Simulation summary

Crystal & Space group & System & Functional & Remark & Theoretical E$_{gap}$ [eV] & observed \\
\hline
purple plague (AuAl$_2$) & Fm$\bar{3}$m & uniaxially strained by +1% along [111] & DFT-LDA & - & 0.0 & unstrained AuAl2 (Fm-3m): band gap 0 eV (a metal, no gap) \\
Mn$_5$O$_8$ & C2/m & (001) in-plane biaxial strain of -1% & DFT (PBEsol) & doubtful: this method may have relaxed the cell to another structure than the given one & 0.0 & - \\
GeCSe4 & Cc & +2.25% shear strain between [100] and [010] & rSCAN & - & 1.4 & - \\
CaF2 & Fm-3m & - & HSE06@PBE & - & 9.2 & band gap 12.0 eV \\
Sr$_2$HfZrO$_6$ & Pmm2 & lattice fixed to that of Sr$_2$HfTiO$_6$ & DFT (PBE) & - & 3.7 & - \\
SnTiO$_2$S & P4/mmm & - & optB88-vdW & - & 0.0 & - \\
ordered Ge$_{0.5}$Si$_{0.5}$C & P3m1 & - & GW (G0W0@PBE) & - & 2.4 & - \\
SrN2 & I4/mmm & - & DFT (PBE) & - & 0.0 & - \\